[HISS] Ti3Si5C8 (space group P3m1, no. 156): computed band gap = 1.73 eV
[HSE06 hybrid DFT] LaZnIn2 (space group P4/mmm, no. 123): computed band gap = 0.00 eV
[PET-OMAD-S (machine-learned potential)] MgMoRh2 (space group P4/mmm, no. 123): energy of formation = -0.31 eV/atom
[optB88-vdW] RbAg2CuS2 (space group I4/mmm, no. 139), at the lattice parameters of RbNa2CuS2 (remark: without LO-TO splitting): top optical phonon = 357 cm-1
[HSE06 hybrid DFT] Cs3Au3P2 (space group R-3m, no. 166), +0.75% [11-20] uniaxial strain: lowest optical phonon at the zone centre (negative if imaginary) = 27.58 cm⁻¹
[PET-OMAD-S (machine-learned potential)] MgPbP2 (space group I-42d, no. 122): shear modulus (Hill average) = 19.88 GPa, Young's modulus (Hill average) = 52.80 GPa, elastic constant C11 = 65.82 GPa, elastic constant C12 = 43.02 GPa, elastic constant C13 = 43.41 GPa, elastic constant C33 = 69.19 GPa
[r2SCAN meta-GGA] K2NaLiSSe (space group Pmm2, no. 25), (100) biaxial strain, ε = -1%: volume = 25.0 Å³/atom
[HSE06 hybrid DFT] SnZn3TeSe3 (space group Pm, no. 6): computed band gap = 1.48 eV
[LAK] CuScS2 (space group I-42d, no. 122): computed smallest direct gap = 1.598 eV; vs measured: CuScS2 (P3m1): smallest direct gap 2.3 eV (optical absorption)
[r2SCAN meta-GGA] Mg3Y (space group I4/mmm): resistivity from phonons at 300 K (in the basal plane) = 27.75 μΩ cm, resistivity from phonons at 300 K (along c) = 19.46 μΩ cm, electron-phonon coupling constant λ = 0.307, electrons' mean free path at 300 K = 8.581 nm
[HSE06 hybrid DFT] WPtHg (space group P4/nmm), on the lattice of WPtAg: lowest optical phonon at the zone centre (negative if imaginary) = 12.78 cm⁻¹
[PBEsol+D3(BJ)] GaAl3AsSb3 (space group P3m1, no. 156), +2.4% strain along [0001], no Poisson relaxation: lowest optical phonon at the zone centre (negative if imaginary) = 40.11 cm⁻¹
[r2SCAN meta-GGA] In3NO3 (space group R-3m, no. 166): density = 7.033 g/cm³, mean distance to the nearest neighbour = 2.124 Å, lattice constant a = 6.438 Å, lattice constant c = 16.04 Å, mean distance from the In site to its first shell of neighbours = 2.192 Å
[r2SCAN meta-GGA] HfW3C2As2 (space group P3m1, no. 156): density = 13.39 g/cm³, mean distance to the nearest neighbour = 2.297 Å, lattice constant a = 3.329 Å, lattice constant c = 11.68 Å, mean distance from the W site to its 3 nearest neighbours = 2.170 Å
[r2SCAN meta-GGA] CdMg3Te4 (space group Pmm2, no. 25): lattice constant a = 4.596 Å, lattice constant b = 9.177 Å, lattice constant c = 6.476 Å, density = 4.230 g/cm³, mean distance to the nearest neighbour = 2.803 Å
[HSE12+SOC] TaPt2SSe5 (space group P3m1, no. 156), (0001) biaxial strain, ε = +0.8%: density of states within about 0.2 eV of the Fermi level = 0.195 states/eV per atom
[r2SCAN meta-GGA] Zn3Pt6CoNi2 (space group C2/m, no. 12): bulk modulus = 213 GPa
[MEAM (force field)] Mn2Fe2Ni (space group I4mm, no. 107), +1% [001] uniaxial strain: lowest optical phonon at the zone centre (negative if imaginary) = 91.23 cm⁻¹
[r2SCAN meta-GGA] Mg2In3GaO8 (space group R-3m), -1.2% biaxial strain in the (11-20) plane: volume = 12.0 Å³/atom
[evGW0@r2SCAN] CaClI (space group C2/m): computed smallest direct gap = 6.963 eV
[HSE06 hybrid DFT] Fe4SiGe3 (space group Im-3m, no. 229) (remark: doubtful): density of states within about 0.4 eV of the Fermi level = 0.111 states/eV per atom
[DFT (PBEsol)] NbV4W (space group F-43m, no. 216): Poisson's ratio (Hill average) = 0.336, longitudinal speed of sound in a polycrystal = 6.015 km/s, transverse speed of sound in a polycrystal = 2.992 km/s, elastic Debye temperature = 412.1 K
[HSE06+BSE] LiAuO2 (space group C2/m, no. 12): median energy of the optical transitions = 6.719 eV
[r2SCAN+D3(BJ)] MgGa2SiN4 (space group I-42m), at 3 GPa: computed smallest direct gap = 3.738 eV
[MACE-MPA-0 (machine-learned potential)] Zr3CuPtNiAl3 (space group P-6): lowest optical phonon at the zone centre (negative if imaginary) = 101.5 cm⁻¹
[DFT-LDA] K3VO4 (space group I-42m, no. 121): volume = 18.6 Å³/atom; vs measured: volume 17.82 Å³/atom (diffraction)
[DFT (PBEsol)] Mg4ZnSe5 (space group R3m, no. 160): energy of formation = -1.09 eV/atom
[SevenNet-l3i5 (machine-learned potential)] In5Al2As4Sb3 (space group R3m, no. 160): lowest optical phonon at the zone centre (negative if imaginary) = 20.70 cm⁻¹
[SCAN+rVV10] CuAgN2C2O2 (space group C2/m): volume = 13.5 Å³/atom
[r2SCAN meta-GGA] Ga2Al2As3Sb (space group Fmm2): lattice constant a = 8.199 Å, lattice constant b = 8.202 Å, lattice constant c = 11.57 Å, density = 4.611 g/cm³, mean distance to the nearest neighbour = 2.482 Å
[r2SCAN+D3(BJ)] Te2P2Se (space group R-3m, no. 166): volume = 24.1 Å³/atom
[evGW0@r2SCAN] Tl2Ga2S3Te (space group P3m1, no. 156), at a pressure of 1.5 GPa: computed band gap = 0.67 eV